rVV10 run on trigonal HfZrSe2Te2 (P-3m1) finished: volume = 28.5 Å³ per atom
CAM-B3LYP+SOC run on MgHg2ZnTe4 (R3m) finished: theoretical band gap = 2.57 eV
r2SCAN meta-GGA run on rhombohedral Mg5ZnS3Se3 (R3) finished: mean electronic relative permittivity = 4.266, long-wavelength refractive index (mean over directions) = 2.065, birefringence (extraordinary less ordinary index) = 0.030
DFT-LDA run on tetragonal Zr2InMg (P4/mmm) finished: formation energy = -0.17 eV per atom
DFT (PBEsol) run on orthorhombic LaAuSe2 (Pnnm) finished: lowest optical phonon at the zone centre (negative if imaginary) = 11.32 cm⁻¹
DFT (PBEsol) run on RuWO4 (I41md) finished: formation energy = -1.67 eV per atom
DFT (PBEsol) run on CsHS (R3m) finished: volume = 29.5 Å³ per atom
HSE06 hybrid DFT run on orthorhombic Ba3SiO (Imma) finished: theoretical band gap = 0.35 eV [experiment: Ba3SiO (orthorhombic inverse perovskite, Pnma): band gap 0.62 eV (ceramic, 300 K, diffuse reflectance)]